Calculated properties

- Zn3PdAg (No. 15): rev-vdW-DF2 N(E) within ~0.2 eV of EF 0.285 states/eV per atom
- IrAg2In3 (No. 10): PBEsol+SOC N(E) within ~0.2 eV of EF 0.442 states/eV per atom
- Nb3CN2 (Amm2): optB86b-vdW N(E) within ~0.2 eV of EF 0.258 states/eV per atom
- Ba3Y (Fm-3m): WC N(E) within ~0.2 eV of EF 1.331 states/eV per atom, mean Fermi velocity ⟨vF⟩ 2.527 10⁵ m/s
- Cu3In (No. 139), on the lattice of Cu3Al: DFT-r2SCAN N(E) within ~0.2 eV of EF 0.266 states/eV per atom, mean Fermi velocity ⟨vF⟩ 12.08 10⁵ m/s
- TaTiW2 (Fm-3m): DFT-HSE06 N(E) within ~0.2 eV of EF 0.990 states/eV per atom, mean Fermi velocity ⟨vF⟩ 6.202 10⁵ m/s, Hill-averaged shear modulus GH 60.10 GPa, Hill Young's modulus EH 165.8 GPa, elastic stiffness coefficient c11 301.3 GPa, elastic stiffness coefficient c12 193.3 GPa
- NiAlO3 (No. 148): DFT (LDA) N(E) within ~0.2 eV of EF 0.515 states/eV per atom, spin polarization around the Fermi energy 98.48 %, maximum local spin moment 0.724 Bohr magnetons
- TaTiGeSi3 (No. 5): DFT (LDA) N(E) within ~0.2 eV of EF 0.253 states/eV per atom
- MgB (No. 166): r²SCAN+rVV10 N(E) within ~0.2 eV of EF 0.216 states/eV per atom, mean Fermi velocity ⟨vF⟩ 7.358 10⁵ m/s, intraband plasma frequency ωp (isotropic average) 5.821 eV, Drude ħω_p (ab-plane component) 6.246 eV, bare c-axis plasma frequency ωp,c 4.858 eV, directionally averaged resistivity–mean free path product 13.26 10⁻¹⁶ Ω m²
- D019 Fe3Sn: DFT-HSE06 N(E) within ~0.2 eV of EF 0.315 states/eV per atom, spin polarization around the Fermi energy -23.82 %, maximum local spin moment 3.076 Bohr magnetons [lab value: ordered moment 2.2 μB (for Fe, saturation magnetisation)]
- CuAsTe (P-3m1): DFT-r2SCAN N(E) within ~0.2 eV of EF 0.311 states/eV per atom
- NbB3 (R-3m): vdW-DF3-opt2 N(E) within ~0.2 eV of EF 0.419 states/eV per atom
- FeB-type titanium monosilicide: DFT-PBEsol N(E) within ~0.2 eV of EF 0.299 states/eV per atom
- Ti6Zn2As (No. 189): DFT-PBEsol N(E) within ~0.2 eV of EF 1.031 states/eV per atom, Hill-averaged shear modulus GH 70.53 GPa, Hill Young's modulus EH 179.7 GPa, elastic stiffness coefficient c11 221.2 GPa, elastic stiffness coefficient c12 80.86 GPa, elastic stiffness coefficient c13 98.93 GPa
- InBNAs (No. 160): DFT (LDA) N(E) within ~0.2 eV of EF 0.174 states/eV per atom
- Ag3CuIn2 (No. 6): DFT (LDA) N(E) within ~0.2 eV of EF 0.257 states/eV per atom